r2SCAN+rVV10 predicts that Li2SbBr4 [I4/mmm] (remark: the magnetic order is undecided) has a net spin moment of 0.03 μB/atom.
DFT (r2SCAN) gives Rb3CuAg2P2 (rubidium copper silver phosphide) [No. 12] an E_form of -0.40 eV/atom.
r2SCAN, of the electrons alone, at long wavelengths gives Li2BiInS4 (lithium bismuth indium sulfide) [No. 13] a real part of the refractive index of 3.031 and a birefringence δ of 0.385.
DFT (r2SCAN) gives La2Hg2Cd12Zn3 intermetallic [No. 12] an E_form of -0.23 eV/atom.
DFT (r2SCAN) gives SrCa3Pt intermetallic [No. 221] a lowest of the three principal plasma energies of 3.24 eV, an α_sol (flat surface) of 37 %, a plasmonic quality factor −ε_1/ε_2 at 633 nm of 0.97, a reflectance R at λ = 633 nm of 65 %, a luminous transmittance in daylight (10 nm film) of 54 % and a difference in reflectivity between polarization directions at a wavelength of 633 nm of 0 points.
r2SCAN with independent particles and HSE06's gap predicts that K6BaS4 (potassium barium sulfide) [No. 137] (gap: HSE06, wavelength: 589, thickness: 500) has a spread in the absorption edge across light polarizations of 0.00 eV, an α(589 nm) of 0.00 per μm, a theoretical maximum solar cell efficiency for a film 500 nm thick of 1.0 %, an IPA optical dielectric constant of 3.13 and an Abbe number V_d of 14.5.
DFT (r2SCAN) predicts that Ca3Bi2 intermetallic [No. 164] has a net spin moment of 0.00 μB/atom.
hybrid DFT (HSE06) predicts that P5S [No. 44] has a theoretical minimum direct band gap of 2.21 eV.
HSE06 with spin-orbit coupling predicts that NaAg2BiO4 (sodium silver bismuth oxide) [No. 13] has a theoretical band gap of 0.94 eV.
DFT (r2SCAN) predicts that Hf2GeWN6 [R3] has an E_form of -0.92 eV/atom.
r2SCAN with independent particles and HSE06's gap, at long wavelengths predicts that NaCa4Nb3S12 [P21/c] (gap: HSE06, wavelength: 589, thickness: 500) has an independent-particle refractive index in the long-wavelength limit of 2.24 and an independent-particle birefringence Δn in the long-wavelength limit of 0.125.
vdW-DF3-opt2 predicts that LiW2N4H3 [No. 160] has a net spin moment of 0.00 μB/atom.
DD-r2SCANH with spin-orbit coupling gives Sn3SeS2 [Pnma] a DD-r2SCANH minimum direct gap minus fundamental gap of 0.23 eV.
DFT (r2SCAN) predicts that BaPd2Si2 (barium palladium silicide) [No. 139] has an E_form of -0.68 eV/atom.
DFT (r2SCAN) predicts that LaAl2Si2 (lanthanum aluminum silicide) [No. 164] has a plasma energy ħω_p (r2SCAN) of 4.36 eV, a r2SCAN square-wire resistivity ρ (w = 8 nm, T = 300 K) of 26.6 uOhm cm, a phonon-limited resistivity at 77 K from the Ziman formula (r2SCAN) of 2.78 uOhm cm, a phonon-limited (1/ρ)(dρ/dT) at room temperature from r2SCAN of 0.38 % per K, a r2SCAN Drude scattering time τ at room temperature of 12.6 fs and a ratio of the resistivity along the least conductive direction to that along the most conductive of 5.97.
DFT-PBEsol gives BaPbF6 (barium lead fluoride) [No. 148] a V/N of 15.0 Å³/atom. When BaPbF6 (R-3m) is measured, the volume is 15.08 Å³/atom (diffraction).
DFT (r2SCAN) gives TiSnO4 (titanium tin oxide) [No. 109] a V/N of 11.3 Å³/atom.
hybrid DFT (HSE06) predicts that NaSr4Nb3O12 (sodium strontium niobium oxide) [No. 148] has a theoretical band gap of 4.37 eV.
r2SCAN+rVV10 gives K6YBi3 intermetallic [No. 44] a volumetric mass density of 3.91 g/cc and an E_coh per atom of 2.20 eV/atom.
optB86b-vdW gives Sb2TeSe2 [No. 160] a theoretical band gap of 0.31 eV.
r2SCAN, from the optical spectrum predicts that TaRuPt4Si (tantalum ruthenium platinum silicide) [No. 123] (wavelength: 633, thickness: 10) has a Drude plasma energy ħω_p of 3.26 eV.
DFT-PBEsol gives Ba3Ge2C6H3 [No. 160] an electrical resistivity at 300 K of 20.7 uOhm cm.
r2SCAN, of the electrons alone, at long wavelengths gives Pd3P2S8 [P-3m1] a birefringence δ of 0.051 and a real part of the refractive index of 2.540.
DFT (r2SCAN) gives Zn3WN4 (zinc tungsten nitride) [No. 31] a net spin moment of 0.00 μB/atom.